Crystal	Symmetry	System	lab value	Theory	Remark	Result
A15 IrTi₃	-	-	band gap 0 eV (a metal, no gap)	HISS	-	computed energy gap 0.00 eV
Mg₂SrSb₂O₈	R3̄	-	-	r2SCAN+D3(BJ)	-	computed energy gap 2.60 eV
LaBiSc2O6	Imm2	-	-	PBEsol	-	average high-frequency dielectric constant 5.943; directionally averaged long-wavelength refractive index 2.438
Ru₃CoMo₄W₂	Amm2	-	-	HSE06	doubtful: the cell and its end members may not have kept one structure	formation energy referenced to the I4mm phases of WMo₂Co₂ and WMo₂Ru₂ -86.10 meV per atom
AgIrW₂	Pmmm	-	-	HSE06	doubtful: it includes the strain energy of another functional's geometry	formation enthalpy 0.32 eV/atom
MgO	-	(110) biaxial strain, ε = +1.2%	unstrained MgO (Fm-3m): volume 9.33 Å³/atom (298 K, diffraction)	rigid-ion Morse (force field)	-	volume 9.7 Å³ per atom
Ag₂SrSe₂	I4/mmm	-	-	PET-OMat-S (machine-learned potential)	-	arithmetic mean of the Voigt and Reuss shear moduli 15.78 GPa; Young's modulus (Voigt–Reuss–Hill average) 42.84 GPa; single-crystal elastic constant C11 86.69 GPa; single-crystal elastic constant C12 29.11 GPa; single-crystal elastic constant C13 32.72 GPa; single-crystal elastic constant C33 87.01 GPa
WTiP₂	P3̄m1	-	-	SOGGA	-	volume 14.2 Å³ per atom
HgAuCsTe₂	Cmme	-	-	r2SCAN+D3(BJ)-ATM	-	formation enthalpy -0.55 eV/atom
In₃Co₂Ta₃	P6̄2m	-	-	r²SCAN	without LO-TO splitting	highest phonon wavenumber at q = 0 (without LO–TO splitting) 214 cm-1
AuAg₃CsRbAs₂	Cm	-	-	PBEsol	doubtful	static k value 15.7
YCaB₄	P6/mmm	-	-	r²SCAN	-	(ρλ)_c 112.7 10⁻¹⁶ Ω m²